1. YPt2CdP (#129): PBEsol formation energy -0.64 eV/atom
2. Bi2OS2, freestanding sheet: HSE06@PBE calculated smallest direct gap 1.298 eV
3. TiPbCSn (#156), at 4 GPa: PBEsol lattice constant a 3.339 Å, density 8.233 g/cm³, mean distance to the nearest neighbour 2.364 Å, shortest distance from Sn to its first shell of neighbours 2.098 Å, longest distance from Sn to its first shell of neighbours 2.111 Å
4. GeBiSb3Te7 (P3m1), +0.5% biaxial strain in the (0001) plane: PBE0@PBE (remark: doubtful: the step to a band edge, which was taken from another method's bands, may not hold here) calculated smallest direct gap 0.767 eV
5. Cs2HgS (#225): PET-OMAD-S+D3(BJ) (machine-learned potential) bulk modulus 23 GPa
6. W (Im-3m): rSCAN volume 15.7 Å³/atom; vs measured: volume = 15.85 Å³/atom (diffraction)
7. Na2TaNbO6 (Cm): MACE-MPA-0 (machine-learned potential) lowest optical phonon at the zone centre (negative if imaginary) 61.93 cm⁻¹
8. Zn5S4Se (#119), +2.4% biaxial strain in the (001) plane: PBEsol hole mass (harmonic mean over directions) 0.343 m_e, energy relative to the unstrained cell 5.819 meV/atom, mean in-plane stress, positive in tension 1.990 GPa
9. Sm6Co2In (#71): PBE formation energy -0.21 eV/atom
10. GeSi2 (#8), +2% uniaxial strain along [100]: HSE06@PBE (remark: doubtful: the step to a band edge, which was taken from another method's bands, may not hold here) calculated band gap 0.89 eV
11. cubic strontium titanate, +1.5% biaxial strain in the (001) plane: GW (G0W0 from LDA) calculated smallest direct gap 3.661 eV; vs measured: unstrained SrTiO3 (cubic perovskite, Pm-3m): smallest direct gap = 3.75 eV
12. Pt (Fm-3m): GFN1-xTB (tight binding) energy relative to the hcp structure 39.36 meV/atom
13. LiNiAlF6 (P321): PBE+U largest spin moment on one atom 1.850 μB
14. Au5Ag2 (#166): LDA density of states within about 0.2 eV of the Fermi level 0.289 states/eV per atom
15. ZrSnS4, freestanding sheet: r2SCAN ionization energy 6.93 eV
16. half-Heusler ZrCoSb: PBEsol lowest optical phonon at the zone centre (negative if imaginary) 207.9 cm⁻¹, mean electronic relative permittivity 18.21, long-wavelength refractive index (mean over directions) 4.268, birefringence (extraordinary less ordinary index) 0.000
17. CsHgAs3O6 (#146), +1% biaxial strain in the (0001) plane: HSE06@PBE calculated band gap 2.64 eV
18. HfPtS4 (#10), -3% uniaxial strain along [001]: HSE06@PBE calculated band gap 1.16 eV
19. SnSi3O8 (Pmmm), +2% biaxial strain in the (001) plane: PBEsol (remark: doubtful) energy relative to the unstrained cell 15.65 meV/atom
20. SnS2, sheet: r2SCAN calculated band gap 1.90 eV
21. CaCoNiAs2 (#119): LAK calculated band gap 0.00 eV
22. CdCu2 (#139): vdW-DF-C09 density of states within about 0.2 eV of the Fermi level 0.278 states/eV per atom
23. BaCaZr2O6 (#38): PBE (remark: doubtful) hole mass (harmonic mean over directions) 1.808 m_e
24. TeF4 (tellurium tetrafluoride) (#19), +1.5% shear strain between [001] and [010]: PBEsol+D3(BJ) mean electron effective mass 1.11 m_e
25. PdNiGe (#38): MACE-MPA-0 (machine-learned potential) volume 13.9 Å³/atom
26. Pd7Ga3 (#12), -3% biaxial strain in the (001) plane: PBE (remark: doubtful: the average over energy may be far from the value at the Fermi level itself, and can even change the other way) density of states within about 0.2 eV of the Fermi level 0.286 states/eV per atom
27. GaBAsSb (P3m1): LDA (VWN) calculated band gap 0.00 eV
28. WMo3S8 (#25): PBE+D3(BJ) lattice constant a 3.150 Å, lattice constant b 12.09 Å, lattice constant c 5.456 Å, density 5.822 g/cm³, mean distance to the nearest neighbour 2.400 Å, shortest distance from W to its first shell of neighbours 2.399 Å
29. TaNbO5 (Cm): r2SCAN volume 17.3 Å³/atom
30. Ge2SbGaTe5 (#156), -1.5% biaxial strain in the (0001) plane: rev-vdW-DF2 strain normal to the (0001) plane 1.633 %
31. MoReTe4 (P-6m2): TPSS net magnetic moment 0.12 μB/atom
32. Be4Se3S (#215), -3% biaxial strain in the (111) plane: HSE06@PBE calculated smallest direct gap 3.182 eV